First-principles data

r2SCAN gives O₃RhV [R3c] a net magnetization of 0.40 μB per atom.
PBEsol gives rock-salt CdTe [Fm3̄m] an electronic density of states near the Fermi level (within about 0.2 eV) of 0.434 states/eV per atom, an average band velocity magnitude at EF of 5.809 10⁵ m/s, a G_VRH of 21.81 GPa, a Young's modulus (Voigt–Reuss–Hill average) of 57.99 GPa, a VRH Poisson's ratio of 0.329 and a polycrystalline longitudinal elastic wave velocity vl of 3.406 km s⁻¹. In experiments on CdTe (F-43m), the shear modulus is 14.2 GPa, the Poisson's ratio is 0.4 and the longitudinal speed of sound is 3.08 km/s. In experiments on CdTe (cubic, F-43m), the Young's modulus is 36.52 GPa.
RPBE gives Sr2ZrHfO6 [P4/mmm] (remark: doubtful: it includes the strain energy of another functional's geometry) an E_form of -3.10 eV/atom.
PET-OMat-S (machine-learned potential) gives FeSi-type RuSi (remark: without LO-TO splitting) an ω_max(Γ) of 430 cm^-1.
PBE+U predicts that F₆Fe₄O₆Zn₃ [I4̄2m] has a cell volume per atom of 14.6 Å^3/atom.
rigid-ion Morse (force field) gives tetragonal perovskite BaO₃Ti (under biaxial strain of +3% in the (100) plane) (remark: doubtful; without LO-TO splitting) an ω_max(Γ) of 649 cm^-1. Measurements on unstrained BaO3Ti (P4mm) find a highest zone-centre phonon of 519 cm⁻¹ (polycrystal, Raman).
PBEsol predicts that Mo₂Ta₂W [I4mm] (under biaxial strain of -1.5% in the (001) plane) has an electronic density of states near the Fermi level (within about 0.2 eV) of 0.492 states/eV per atom, an E(ε) − E(0) of 12.04 meV per atom and an average in-plane normal stress (+ tensile, − compressive) of -7.519 GPa.
PBEsol gives BaO₆SrTi₂ [Fm3̄m] (under biaxial strain of +1.2% in the (001) plane) (remark: doubtful) a hole conductivity effective mass (directional harmonic mean) of 1.142 m_e.
PET-MAD-S 1.6 (machine-learned potential) gives Pt6InP [P4/mmm] an E_form of -0.18 eV/atom.
LDA gives In₂Tl [P6/mmm] (using the TlBi₂ cell parameters) an electronic density of states near the Fermi level (within about 0.2 eV) of 0.560 states/eV per atom and an average band velocity magnitude at EF of 8.690 10⁵ m/s.
PBEsol predicts that ordered In₀.₇₅Ga₀.₂₅N [C2/m] (under biaxial strain of -0.8% in the (001) plane) (remark: doubtful) has a hole conductivity effective mass (directional harmonic mean) of 0.858 m_e.
PET-OMat-S (machine-learned potential) predicts that delafossite AgInO₂ [R3̄m] has an elastic stiffness constant C44 of 9.84 GPa.
LDA predicts that Bi₄GeTe₇ [P3̄m1] (under biaxial strain of +1% in the (0001) plane) (remark: doubtful: the gap is so narrow that the bands may be inverted) has a hole conductivity effective mass (directional harmonic mean) of 0.078 m_e.
PBEsol gives ordered Ba₀.₅Ca₀.₅Al₄ [Cmmm] a lowest optical phonon frequency at Γ (imaginary shown as negative) of 55.30 cm^-1.
PBEsol predicts that Ge₅Si [Imm2] (under biaxial strain of +1% in the (001) plane) has a lowest optical phonon frequency at Γ (imaginary shown as negative) of 76.08 cm^-1.
PBEsol gives BiO₆Sr₂Ta [Pmm2] a maximum first-shell bond length around strontium of 3.079 angstrom.
r2SCAN predicts that B2 RuAl [Pm-3m] has a cell volume per atom of 13.3 Å^3/atom. Measurements on RuAl (Pm-3m) find a volume of 13.39 Å³/atom (diffraction).
MACE-MPA-0 (machine-learned potential) gives Cd₂RhV [Fm3̄m] (remark: without LO-TO splitting) an ω_max(Γ) of 173 cm^-1.
r2SCAN gives Li7Mn4CoO12 [C2] (remark: not the ground state) an E_form of -2.18 eV/atom.
LDA predicts that LaScO3 [R-3c] (on the lattice of LaLuO3) has an effective mass of electrons of 1.14 m_e.
WC predicts that rutile HfO₂ (uniaxial strain ∥ [100]: -2%) has a cell volume per atom of 12.5 Å^3/atom. Experiment gives unstrained HfO2 (P21/c) a volume of 11.53 Å³/atom (diffraction).
SevenNet-l3i5 (machine-learned potential) gives AsCl₅Mg₄ [P6̄2m] a lowest optical phonon frequency at Γ (imaginary shown as negative) of 66.00 cm^-1.
PBEsol predicts that zinc-blende Si₀.₅Ge₀.₅ (remark: without LO-TO splitting) has an ω_max(Γ) of 407 cm^-1. When Si0.5Ge0.5 (diamond-type random alloy, Fd-3m) is measured, the highest zone-centre phonon is 490 cm⁻¹ (film, 300 K, Raman scattering).
LDA predicts that ordered Ga₀.₂₅Al₀.₇₅Sb [P4̄m2] has an elastic stiffness constant C33 of 84.04 GPa and an elastic stiffness constant C44 of 38.66 GPa.
TPSS gives ordered PbGe₁.₅Si₃.₅ [Cm] an electronic density of states near the Fermi level (within about 0.4 eV) of 0.234 states/eV per atom.
PBE gives InMg₅ [P6̄2m] (+1.5% strain along the [0001] axis, no transverse cell relaxation) a mean nearest-neighbor separation of 3.204 angstrom, a shortest In nearest-neighbour distance of 3.206 angstrom and a maximum first-shell bond length around indium of 3.208 angstrom.
PBEsol predicts that Co₂Cu₄Pt [R3m] has an electronic density of states near the Fermi level (within about 0.2 eV) of 0.775 states/eV per atom, a spin polarization P close to the Fermi level of -56.74 % and a largest single-site spin moment (m_max) of 1.743 μB.
r2SCAN gives ordered ZnSe₀.₅Te₀.₅ [P4̄m2] a cell volume per atom of 25.3 Å^3/atom.
PBE predicts that GeMg₂O₆Sn [Cc] (under biaxial strain of +1% in the (100) plane) has an effective mass of electrons of 0.35 m_e.
HSE06@PBE predicts that 2H-SnS2 [P-3m1] (-2.4% biaxial strain in the (0001) plane) has a theoretical lowest direct bandgap of 2.701 eV. As measured, unstrained SnS2 (P-3m1) has a smallest direct gap of 2.88 eV (optical measurement).
PBE gives Ni₃RuSi₈ [R3̄m] an electronic density of states near the Fermi level (within about 0.4 eV) of 0.289 states/eV per atom.
GLLB-SC gives ordered Ga₀.₅Sc₀.₅N [P3m1] (using the GaAlN₂ cell parameters) an effective mass of electrons of 0.29 m_e.